Calculated properties

Within rev-vdW-DF2, ordered Sn$_{0.25}$Ge$_{0.75}$Se (Pm, monoclinic) is found to have a formation energy of -0.30 eV per atom.

Within PBEsol, Hf$_{2}$N$_{2}$S (P$\bar{3}$m1, trigonal) (remark: without LO-TO splitting) is found to have a highest zone-center phonon of 627 cm⁻¹.

Zn$_{3}$S$_{2}$Te (I$\bar{4}$m2, tetragonal) was studied in Stillinger-Weber (force field), where its elastic constant C44 equals 26.62 GPa, its Poisson's ratio (Hill average) equals 0.354, its longitudinal speed of sound in a polycrystal equals 5.229 km/s, its transverse speed of sound in a polycrystal equals 2.484 km/s and its elastic Debye temperature equals 293.4 K.

CsLuS$_{2}$O$_{8}$ (C2/m, monoclinic) (ε$_{biax}$ = +0.5% in the (100) plane) was studied in PBE+D3(BJ) (remark: doubtful), where its hole mass (harmonic mean over directions) equals 4.038 m_e.

Within PBE, WAlN (P4/nmm, tetragonal) is found to have a density of states within about 0.2 eV of the Fermi level of 0.278 states/eV per atom.

YScGaN$_{3}$ (Cm, monoclinic) was studied in PBEsol, where its theoretical band gap equals 0.71 eV.

Within PBE, ZrCr$_{6}$GaSn$_{5}$ (P$\bar{6}$m2, hexagonal) is found to have a theoretical gap between filled and empty bands at the mesh's k-points, which can be wider than the band gap (0 if under 0.1 eV) of 0.00 eV.

LaBiAl$_{2}$O$_{6}$ (P4/nbm, tetragonal) was studied in LDA, where its electron effective mass equals 0.55 electron masses.

Mo3ReS8 (molybdenum rhenium sulfide) (No. 25) (-1% (010) biaxial strain) was studied in PBE+D3(BJ), where its density of states within about 0.4 eV of the Fermi level equals 0.234 states/eV per atom, its energy relative to the unstrained cell equals 2.725 meV/atom and its mean in-plane stress, positive in tension equals -2.441 GPa.

Within PET-OMat-S (machine-learned potential), cubic HfO$_{2}$ (Fm$\bar{3}$m, cubic) (remark: without LO-TO splitting) is found to have a highest zone-center phonon of 569 cm⁻¹. Experimentally, HfO2 (P21/c) has a highest zone-centre phonon of 773 cm⁻¹ (Raman scattering).

AuBiS$_{2}$ (Amm2, orthorhombic) was studied in PBEsol, where its formation energy equals -0.11 eV per atom.

Within EAM (force field), ordered Zr$_{0.5}$Ti$_{0.5}$Cu (Amm2, orthorhombic) (ε$_{biax}$ = +1.6% in the (100) plane) (remark: doubtful: it relaxed to a cell whose proportions differ from the given one's by over 8%) is found to have a volume of 15.7 Å³ per atom.

half-Heusler ZrCoSb was studied in PBE, where its hole mass (harmonic mean over directions) equals 1.255 m_e.

Within HSE06, a two-dimensional (2D) nanosheet of TiS$_{2}$ (using the VS$_{2}$ cell parameters) (remark: doubtful: this k-mesh is coarse for a metal) is found to have a work function of 5.62 eV.

alpha-quartz SiO$_{2}$ (P3$_{2}$21, trigonal) (under 1.5 GPa) was studied in r2SCAN, where its volume equals 12.2 Å³ per atom. In experiments on SiO2 (P3121) at ambient pressure, the volume is 12.56 Å³/atom (diffraction).

TiMoN2 (P-3m1) (on the lattice of WMoN2) was studied in PBEsol, where its density of states within about 0.2 eV of the Fermi level equals 0.250 states/eV per atom and its mean Fermi velocity equals 3.675 10⁵ m/s.